{"compound": "antimony sulfide (Sb₂S₃)", "space_group": "R3̄m, #166", "method": "LDA", "volume [Å³/atom]": 22.7, "experiment": "Sb2S3 (Pnma): volume = 24.37 Å³/atom (diffraction)"}
{"compound": "Sc₄Te₂Se", "space_group": "R3̄m, #166", "method": "PBEsol", "volume [Å³/atom]": 23.5}
{"compound": "Na₂LiScF₆", "space_group": "Fm3̄m, #225", "method": "PET-MAD-S 1.6 (machine-learned potential)", "volume [Å³/atom]": 12.3}
{"compound": "Ga₃Al₂InN₃P₃", "space_group": "P31m, #157", "system": "+1.5% biaxial strain in the (11-20) plane", "method": "MS2", "volume [Å³/atom]": 16.5}
{"compound": "GeTi₃O₈", "space_group": "R3m, #160", "system": "+1.2% biaxial strain in the (0001) plane", "method": "LDA", "volume [Å³/atom]": 22.9}
{"compound": "dicobalt silicide (Co₂Si)", "space_group": "P6₃/mmc, #194", "method": "PBEsol", "volume [Å³/atom]": 10.3, "experiment": "Co2Si (Pnma): volume = 10.89 Å³/atom (diffraction)"}
{"compound": "Mn₂PI", "space_group": "P6̄m2, #187", "method": "vdW-DF-cx", "remark": "not the ground state", "volume [Å³/atom]": 18.4}
{"compound": "CuAlO2", "space_group": "I-42d", "method": "PBE+D3(BJ)", "volume [Å³/atom]": 11.0, "experiment": "CuAlO2 (R-3m): volume = 10.04 Å³/atom (diffraction)"}
{"compound": "ordered WS₁.₅Se₀.₅", "space_group": "Cm, #8", "method": "GFN1-xTB (tight binding)", "volume [Å³/atom]": 17.3}
{"compound": "In3AlP3Sb", "space_group": "Amm2", "method": "PBE", "volume [Å³/atom]": 22.0}
{"compound": "ordered Sn₀.₂₅Si₀.₇₅", "space_group": "R3̄m, #166", "method": "revTPSS", "volume [Å³/atom]": 24.8}
{"compound": "CdInScO4", "space_group": "R3m", "method": "PBEsol", "volume [Å³/atom]": 13.7}
{"compound": "MgZnSi₂O₆", "space_group": "Cm, #8", "system": "+1% biaxial strain in the (100) plane", "method": "PBEsol", "volume [Å³/atom]": 10.3}
{"compound": "pre-perovskite PTO", "space_group": "I4/m, #87", "system": "+3.6% biaxial strain in the (001) plane", "method": "PBEsol", "volume [Å³/atom]": 15.3, "experiment": "unstrained PbTiO3 (I4/m): volume = 14.65 Å³/atom (293 K, diffraction)"}
{"compound": "TaSi₅C₆", "space_group": "P3m1, #156", "system": "-2.4% biaxial strain in the (11-20) plane", "method": "PET-OMat-S (machine-learned potential)", "volume [Å³/atom]": 10.7}
{"compound": "Fe3CoPd4Ni4", "space_group": "Pmm2", "system": "+1.6% biaxial strain in the (001) plane", "method": "PBEsol", "volume [Å³/atom]": 12.3}